rhombohedral ordered Mg0.5Zn0.5Se in R3m by HSE06@PBE => calculated smallest direct gap 2.631 eV
rhombohedral Au5Sb in R32 by MACE-MPA-0 (machine-learned potential) => lowest optical phonon at the zone centre (negative if imaginary) 26.91 cm⁻¹
beta-Co, Fmmm symmetry prior to relaxation by DFT-LDA => volume 10.1 Å³/atom; vs observed: volume = 11.13 Å³/atom (291 K, diffraction)
Cu2NiSn in Fm-3m by DFT (PBEsol) => volume 13.4 Å³/atom; vs observed: volume = 13.26 Å³/atom (diffraction)
rhombohedral AgSbTi2O6 in R3, (0001)-plane biaxial strain: -1.5% by LDA+U (remark: doubtful: it relaxed to a cell whose proportions differ from the given one's by over 8%) => energy relative to the unstrained cell 3.664 meV/atom, mean in-plane stress, positive in tension -3.162 GPa
tetragonal GeGa2Te4 in I-4m2 by WC => density of states within about 0.2 eV of the Fermi level 0.576 states/eV per atom
sulvanite Cu3NbS4 in P-43m by DFT (PBE) => calculated band gap 1.65 eV
orthorhombic MgCd2O3 in Imm2 by DFT (PBE) => mean electron mass 0.15 m_e
InSe, two-dimensional structure by HSE06@PBE => ionization energy 6.39 eV
orthorhombic ordered PtGe0.5Si0.5 in Pmn21 by DFT (PBE) => volume 16.1 Å³/atom
InSbSe2Te, two-dimensional structure by DFT (PBE) => mean distance to the nearest neighbour 2.839 Å, height between the outermost atoms 6.872 Å, lattice constant a 4.137 Å, mean distance from the In site to its 3 nearest neighbours 2.715 Å
monoclinic Ga4PAs2Sb in Pm by PET-OMat-S (machine-learned potential) => shear modulus (Hill average) 36.93 GPa, Young's modulus (Hill average) 91.26 GPa, Poisson's ratio (Hill average) 0.236, Vickers hardness (empirical estimate) 5.576 GPa, longitudinal speed of sound in a polycrystal 4.662 km/s, transverse speed of sound in a polycrystal 2.742 km/s
fluorite CeO2 by HSE06 hybrid DFT => calculated smallest direct gap 3.605 eV; vs observed: smallest direct gap = 3.27 eV (cubic fluorite, powder, UV-vis absorption)
Ce3Ga in Pm-3m, at 2 GPa by DFT-LDA => lattice constant a 4.434 Å, density 9.335 g/cm³, mean distance to the nearest neighbour 3.135 Å, shortest distance from Ga to its first shell of neighbours 3.135 Å, longest distance from Ga to its first shell of neighbours 3.135 Å, change in volume -2.632 %
orthorhombic GdYGe2 in Amm2 by DFT (PBEsol) => volume 22.3 Å³/atom
tetragonal Fe3Co3Mg2C2 in P4mm by DFT (PBE) => density of states within about 0.2 eV of the Fermi level 0.700 states/eV per atom, spin polarisation near the Fermi level -67.59 %, largest spin moment on one atom 1.413 μB
BaSrF2Cl2 in Imma, +0.5% uniaxial strain along [010] by PBE+D3(BJ) => volume 21.8 Å³/atom
EuTe in Fm-3m by DFT (PBEsol) => volume 32.4 Å³/atom; vs observed: volume = 35.68 Å³/atom (diffraction)
1T-TiSe2 in P-3m1, -0.8% biaxial strain in the (0001) plane by PBE+D3(BJ) => volume 20.3 Å³/atom; vs observed: unstrained TiSe2 (P-3m1): volume = 21.60 Å³/atom (diffraction)
tetragonal Cu2CdSiSe4 in I-4 by DFT (PBEsol) => mean electron mass 0.06 m_e
Ga2B2N3As in Pmm2, at 8 GPa by rev-vdW-DF2 => longest distance from N to its first shell of neighbours 1.785 Å, change in volume -14.64 %
trigonal SnGe11 in P3m1 by AM05 (remark: doubtful: it includes the strain energy of another functional's geometry) => energy of formation 0.05 eV/atom
C15 NbCr2, (001)-plane biaxial strain: +1% by DFT (PBE) => density of states within about 0.2 eV of the Fermi level 1.112 states/eV per atom, energy relative to the unstrained cell 1.713 meV/atom, mean in-plane stress, positive in tension 2.293 GPa
ZrSSe, two-dimensional structure, in the unit cell of SnSSe by DFT (PBEsol) (remark: doubtful) => electron affinity 5.21 eV
hcp Cu, (0001)-plane biaxial strain: -1.6% by SevenNet-0 (machine-learned potential) => volume 11.6 Å³/atom; vs observed: unstrained Cu (Fm-3m): volume = 11.81 Å³/atom (diffraction)
cubic Li2PdGa in F-43m by DFT (PBE) (remark: without LO-TO splitting) => top optical phonon 405 cm-1
orthorhombic GaAl5As6 in Pmm2, (001)-plane biaxial strain: +1.5% by DFT (PBE) => longest distance from As to its first shell of neighbours 2.506 Å, strain normal to the (001) plane -1.418 %
orthorhombic Cr2OTeI2 in Pmm2 by r2SCAN meta-GGA => density of states within about 0.2 eV of the Fermi level 0.456 states/eV per atom, spin polarisation near the Fermi level 84.17 %, largest spin moment on one atom 3.536 μB
orthorhombic TlInSeTe in Ima2, +2% (010) biaxial strain, out-of-plane dimension fixed by DFT (PBE) => mean electron mass 0.45 m_e
CdMnTe2 in R3m by DFT-LDA (remark: not the ground state) => net moment 1.25 μB/atom
Sr2ZrTiO6 in P4mm by WC => volume 13.0 Å³/atom
rhombohedral Hg4ZnSeTe4 in R3m by PET-OMAD-S (machine-learned potential) => volume 32.1 Å³/atom